Simulation summary

When a nanosheet of Sc2F3Br3 (R3, No. 146) (2 layers) is calculated with PBE0+D3(BJ), the computed minimum direct band gap is 4.548 eV. When a nanosheet of Sn2S3Se (Pmc2_1, No. 26) (1 layer) is calculated with rSCAN, the computed minimum direct band gap is 1.433 eV. When Zn3SO2 (Cmc21) is calculated with HSE06@PBE, the computed minimum direct band gap is 2.839 eV. When beta-Y2Si2O7(110) (C2/m, No. 12) (5.4 Å film) is calculated with vdW-DF-cx, the computed minimum direct band gap is 3.790 eV. We ran HSE06 on the (010) surface of TiGeO4 (Cmmm) (12.9 Å film) and found that its computed minimum direct band gap is 2.888 eV. In experiments on PbI2 (R-3m), the band gap is 2.8 eV (film, 2 layers, scanning tunnelling spectroscopy). We ran HSE06@PBE on a sheet of 10H-PbI2 (P3m1) (2 layers) and found that its computed minimum direct band gap is 3.151 eV. When YAlO3(11-20) (R-3c, No. 167) (5.3 Å film) is calculated with r2SCAN, the computed minimum direct band gap is 4.650 eV. We ran HSE06 on a nanosheet of BiSbTe3 (R3m, No. 160) (3 layers) and found that its computed minimum direct band gap is 0.563 eV. We ran optB86b-vdW on SnSSe (C2/m, No. 12) and found that its computed minimum direct band gap is 0.955 eV. When a nanosheet of 3R-MoS2 (4 layers) is calculated with HSE06 (remark: doubtful: the step to a band edge, which was taken from another method's bands, may not hold here), the computed minimum direct band gap is 2.174 eV. As measured, bulk ZnGeN2 (Pna21) has a band gap of 3.2 eV. We ran PBEsol on ZnGeN2(11-20) (R3m, No. 160) (8.0 Å film) and found that its computed minimum direct band gap is 0.406 eV. Measurements on BiSeI (Pnma) find a smallest direct gap of 1.39 eV (film, room-temperature photoluminescence peak). We ran HSE06 on the (010) surface of BiSeI (Pnma) (8.4 Å film) and found that its computed minimum direct band gap is 2.485 eV. When Bi3SbSe3Te3 (Cm, No. 8) is calculated with HSE06, the computed minimum direct band gap is 0.542 eV. In experiments on In0.25Ga0.75N (alloy, wurtzite, P63mc), the band gap is 2.71 eV (film, spectroscopic ellipsometry). We ran HSE06@PBE on Ga3InN4 (Cm) and found that its computed minimum direct band gap is 1.949 eV. We ran HSE06@PBE on Cs2SiF6 (Fm-3m, No. 225) and found that its computed minimum direct band gap is 9.383 eV. When α-GeTe(11-20) (16.9 Å film) is calculated with PBEsol, the computed minimum direct band gap is 0.731 eV. When Pb3SSeTe(11-20) (P3m1, No. 156) (8.7 Å film) is calculated with PBE, the computed minimum direct band gap is 1.140 eV. Measurements on bulk AlAs (cubic, F-43m) find a smallest direct gap of 2.95 eV. When wurtzite AlAs(11-20) (P6_3mc, No. 186) (12.1 Å film) is calculated with RPBE, the computed minimum direct band gap is 1.767 eV. We ran r2SCAN+D3(BJ) on Sn3Se2S4 (P-1, No. 2) and found that its computed minimum direct band gap is 1.551 eV. In the lab, bulk Cu2O (Pn-3m) shows a band gap of 2.1 eV (298 K). We ran PBE+U on cuprite Cu2O(111) (7.3 Å film) and found that its computed minimum direct band gap is 0.865 eV. As measured, YNbO4 (C2/c) has a band gap of 4.1 eV. We ran HSE06@PBE on monoclinic YNbO4 and found that its computed minimum direct band gap is 5.755 eV. We ran HSE06 on the (001) surface of NaBiO2 (C2/c) (4.8 Å film) and found that its computed minimum direct band gap is 3.484 eV. When SrMgO2(001) (Pnma, No. 62) (16.3 Å film) is calculated with PBE0@PBE, the computed minimum direct band gap is 5.155 eV. We ran HSE06 on a thin film exposing the (10-10) face of CdSe (about 15 Å thick, with S for the outermost Se) and found that its computed minimum direct band gap is 2.076 eV.